According to PBEsol, monoclinic ordered Cd₀.₆Zn₀.₄Se₀.₆S₀.₂Te₀.₂ (space group Cm) (+1% strain applied along the [010] axis) has an energy relative to the unstrained cell of 0.434 meV/atom and a uniaxial stress, positive in tension of 0.535 GPa. At the r2SCAN level, cubic CaRaBaTeO₆ (space group F-43m) shows an energy of formation of -2.60 eV per atom. At the r²SCAN+D3(BJ) level, tetragonal In₂Nb (space group P4/mmm) shows a volume of 21.3 Å³ per atom. According to r2SCAN, tetragonal AgPt₂ (space group I4/mmm) has a resistivity from phonons at 300 K (in the basal plane) of 15.00 μΩ cm, a resistivity from phonons at 300 K (along c) of 24.63 μΩ cm, an electron-phonon coupling constant λ of 0.459 and an electrons' mean free path at 300 K of 6.165 nm. At the evGW@r²SCAN level, tetragonal ordered Cs₀.₂₅K₀.₂₅Rb₀.₅MgP (space group I4mm) ((100) in-plane biaxial strain of -1%) shows a calculated smallest direct gap of 3.077 eV. At the PBEsol level, trigonal ordered InP₀.₅As₀.₅ (space group P3m1) (lattice parameters set to In₂PSb values) (remark: without LO-TO splitting) shows a top optical phonon of 279 cm⁻¹. At the r2SCAN level, Fe2Co (space group P-3m1) (+3% biaxial strain in the (0001) plane) (remark: without LO-TO splitting) shows a top optical phonon of 303 cm⁻¹. According to PET-MAD-S 1.6 (machine-learned potential), orthorhombic TiLi₂O₃ (space group Imm2) has a volume of 8.6 Å³ per atom. When TiLi2O3 (C2/c) is measured, the volume is 8.86 Å³/atom (diffraction). At the HSE06 level, orthorhombic GaCd₂Pd (space group Fmmm) shows an energy of formation of -0.30 eV per atom. At the r2SCAN level, trigonal Ag₂SrSe₂ (space group P-3m1) shows an energy of formation of -1.03 eV per atom. According to vdW-DF3-opt2, BaAl2GaSi (space group I4mm) has an energy of formation of -0.36 eV per atom. According to MEAM (force field), Li (space group Im-3m) (-1.2% uniaxial strain along [001]) has a volume of 22.0 Å³ per atom. In experiments on unstrained Li (Im-3m), the volume is 21.61 Å³/atom (293 K, diffraction). According to r2SCAN, orthorhombic NbHfCo₄Si₄ (space group Cmmm) has a density of states within about 0.4 eV of the Fermi level of 0.479 states/eV per atom, a highest zone-centre vibration of the computed cell of 546.7 cm⁻¹ and an energy of mixing from Co2HfSi2 and Co2NbSi2 in the I4/mmm structure of 3.033 meV/atom. According to PBEsol, Ba3CaS4 (space group P4/mmm) has a shear modulus (Hill average) of 27.50 GPa, a Young's modulus (Hill average) of 69.34 GPa, an elastic constant C11 of 82.48 GPa, an elastic constant C12 of 43.83 GPa and an elastic constant C13 of 18.36 GPa. According to MACE-MPA-0 (machine-learned potential), orthorhombic Sn₂Cu₅Ag (space group Amm2) (remark: without LO-TO splitting) has a top optical phonon of 180 cm⁻¹. At the LDA level, LaH2I (space group R-3m) shows a lowest optical phonon at the zone centre (negative if imaginary) of 35.68 cm⁻¹. At the r2SCAN level, orthorhombic VLi₂NaS₂Se₂ (space group Cmm2) shows a mean electron mass of 2.09 electron masses. At the LDA level, rhombohedral PbSn₆Si₃ (space group R3m) shows a volume of 30.2 Å³ per atom. According to PBEsol, trigonal WTa₅CN₅ (space group P3m1) (remark: without LO-TO splitting) has a top optical phonon of 702 cm⁻¹. At the r2SCAN level, hexagonal Co₂Si (space group P-62m) shows a density of states within about 0.2 eV of the Fermi level of 0.224 states/eV per atom, a spin polarisation near the Fermi level of -0.32 % and a largest spin moment on one atom of 1.405 μB. At the SevenNet-0 (machine-learned potential) level, orthorhombic Pt₅CoMo₂ (space group Amm2) shows an energy of formation of -0.33 eV per atom. According to PET-MAD-S 1.6 (machine-learned potential), cubic ordered Ba₀.₇₅Sr₀.₂₅Cl₂ (space group Pm-3m) has a mean lattice thermal conductivity at 300 K of 1.912 W/(m K) and a mean lattice thermal conductivity at 300 K with a single isotope of each element of 1.924 W/(m K). At the SevenNet-0 (machine-learned potential) level, trigonal NbTaC (space group P31m) (remark: without LO-TO splitting) shows a top optical phonon of 566 cm⁻¹. At the MACE-MPA-0 (machine-learned potential) level, tetragonal Bi₂Ba₅OSe (space group P4/mmm) shows a lowest optical phonon at the zone centre (negative if imaginary) of -43.03 cm⁻¹. According to HSE06, monoclinic ScB₃N₄ (space group Pm) has a calculated smallest direct gap of 2.302 eV. According to r2SCAN, CaTi2O4-type Al₂MgO₄ (-0.5% strain applied along the [001] axis) has a lattice constant a of 2.778 Å, a lattice constant b of 9.182 Å, a lattice constant c of 9.325 Å, a density of 3.973 g/cm³, a mean distance to the nearest neighbour of 1.897 Å and a shortest distance from Mg to its first shell of neighbours of 2.016 Å. Measurements on Al2MgO4 (Cmcm) find a = 2.79, b = 9.213, c = 9.397 Å (single crystal, single-crystal X-ray diffraction, on the paper's own axes). Measurements on unstrained Al2MgO4 (Fd-3m) find a density of 3.578 g/cm³ (single crystal). According to r2SCAN, tetragonal AgPdCaSi₂ (space group I-4m2) has a resistivity at 300 K of 15.5 μΩ cm. At the PBEsol level, rhombohedral BiLaBa₂O₆ (space group R-3) shows a lowest optical phonon at the zone centre (negative if imaginary) of 28.90 cm⁻¹, a mean electronic relative permittivity of 4.961, a long-wavelength refractive index (mean over directions) of 2.227 and a birefringence (extraordinary less ordinary index) of -0.042. According to PET-MAD-S 1.6 (machine-learned potential), half-Heusler RuZrSb has a volume of 21.1 Å³ per atom. At the r2SCAN level, orthorhombic BiAgSF₂ (space group Cmcm) shows an energy of formation of -1.46 eV per atom. According to bond-order (force field), zinc-blende CdSe (space group F-43m) ((111) in-plane biaxial strain of +1.5%) has an energy relative to the unstrained cell of 3.439 meV/atom and a mean in-plane stress, positive in tension of 1.319 GPa. At the vdW-DF-cx level, hexagonal Mn₂N (space group P6₃/mmc) shows a volume of 8.5 Å³ per atom.